We ran vdW-DF-cx on Ga₅Cd₃Mg (Fmm2) and found that its DOS within ~0.2 eV of EF is 0.363 states/eV per atom.
When TaSiGe (P3112) is calculated with HSE03, the DOS within ~0.2 eV of EF is 0.303 states/eV per atom.
When silicon (Pm3̄m) is calculated with r2SCAN, the DOS within ~0.2 eV of EF is 0.399 states/eV per atom and the Fermi-surface average of vF is 13.69 10⁵ m/s.
We ran LDA on SnIr₂Mn (Fm3̄m) and found that its DOS within ~0.2 eV of EF is 0.666 states/eV per atom, its Fermi-surface average of vF is 3.031 10⁵ m/s, its spin polarization near the Fermi level is -12.03 % and its maximum site-projected spin moment is 3.573 μ_B.
When SnNi₄ (R3̄m) (in the Cu₄Sn lattice) is calculated with TM, the DOS within ~0.2 eV of EF is 1.341 states/eV per atom, the spin polarization near the Fermi level is -64.46 % and the maximum site-projected spin moment is 0.780 μ_B.
When Mo₄W₂Nb₃ (P3̄m1) is calculated with r2SCAN (remark: doubtful), the DOS within ~0.2 eV of EF is 0.508 states/eV per atom.
We ran HSE06 on ZnPd₃Y₂Si₄ (P4̄m2) (-1% (001) biaxial strain) and found that its DOS within ~0.2 eV of EF is 0.259 states/eV per atom and its avg. in-plane stress (+ = tension) is -0.662 GPa.
We ran mBEEF on Mo₃B₂ (P4/mbm) and found that its DOS within ~0.2 eV of EF is 0.464 states/eV per atom.
We ran LDA on Sb₄GaAs₅ (I4̄) and found that its DOS within ~0.2 eV of EF is 0.073 states/eV per atom.
We ran TM on PtCoSi₂ (Pmc2₁) and found that its DOS within ~0.2 eV of EF is 0.230 states/eV per atom.
When iron digermanide (I4/mcm) ([001] axis strained uniaxially by +1.5%) is calculated with r2SCAN, the DOS within ~0.2 eV of EF is 0.404 states/eV per atom, the spin polarization near the Fermi level is -9.38 %, the maximum site-projected spin moment is 2.002 μ_B, the ΔE vs. the undeformed cell is 2.432 meV atom⁻¹ and the stress along the uniaxial loading direction (positive for tension) is 3.514 GPa. In experiments on unstrained FeGe2 (I4/mcm), the ordered moment is 1.2 μB (for Fe).
When PtNiNb₆ (Pm3̄) is calculated with PBEsol, the DOS within ~0.2 eV of EF is 1.146 states/eV per atom, the Hill-averaged shear modulus GH is 87.44 GPa, the Young's modulus E in the Hill approximation is 230.4 GPa, the stiffness matrix element C11 is 394.1 GPa, the stiffness matrix element C12 is 118.2 GPa and the stiffness matrix element C44 is 63.90 GPa.
We ran WC on dichromium carbide (I4/mcm) and found that its DOS within ~0.2 eV of EF is 0.880 states/eV per atom.
We ran r2SCAN on W₄Cr₅ (P3̄m1) and found that its DOS within ~0.2 eV of EF is 0.582 states/eV per atom.
When Ga5N2PSb2 (R3m) (at 5 GPa) is calculated with BEEF-vdW, the DOS within ~0.2 eV of EF is 0.163 states/eV per atom.
When rock-salt YSe (Fm-3m) is calculated with LDA, the DOS within ~0.2 eV of EF is 0.519 states/eV per atom, the Fermi-surface average of vF is 8.133 10⁵ m/s, the Hill-averaged shear modulus GH is 37.75 GPa, the Young's modulus E in the Hill approximation is 99.83 GPa, the stiffness matrix element C11 is 239.8 GPa and the stiffness matrix element C12 is 20.47 GPa.
When Al₄IrRh₃ (P4/mmm) is calculated with MS2, the DOS within ~0.2 eV of EF is 0.259 states/eV per atom.
When CdPd₂Sc (Fm3̄m) is calculated with HSE06, the DOS within ~0.2 eV of EF is 0.424 states/eV per atom and the Fermi-surface average of vF is 8.448 10⁵ m/s.
We ran optPBE-vdW on CoTi₂Sb (P2₁/m) and found that its DOS within ~0.2 eV of EF is 0.860 states/eV per atom.
When AuCu3-type Sn₃Y (Pm3̄m) is calculated with LDA (remark: doubtful), the DOS within ~0.2 eV of EF is 0.474 states/eV per atom.
We ran PBEsol on Rh₃W (I4/mmm) and found that its DOS within ~0.2 eV of EF is 0.693 states/eV per atom, its Hill-averaged shear modulus GH is 171.9 GPa, its Young's modulus E in the Hill approximation is 436.9 GPa, its ΔE (vs. P63/mmc phase) is 49.03 meV atom⁻¹, its VRH Poisson's ratio is 0.270 and its aggregate compressional wave velocity VP is 6.097 km s⁻¹.
We ran MGGAC on Al₅IrFe₄ (P4/mmm) and found that its DOS within ~0.2 eV of EF is 0.752 states/eV per atom, its spin polarization near the Fermi level is -59.88 % and its maximum site-projected spin moment is 2.285 μ_B.
When NiIrSr (Imma) is calculated with HSE06, the DOS within ~0.2 eV of EF is 0.452 states/eV per atom, the Hill-averaged shear modulus GH is 49.74 GPa, the Young's modulus E in the Hill approximation is 130.8 GPa, the VRH Poisson's ratio is 0.315, the aggregate compressional wave velocity VP is 4.182 km s⁻¹ and the isotropic aggregate VS is 2.173 km s⁻¹.
When TiPt2Se3Te3 (P3m1) is calculated with HSE06+D3(BJ), the DOS within ~0.2 eV of EF is 0.186 states/eV per atom.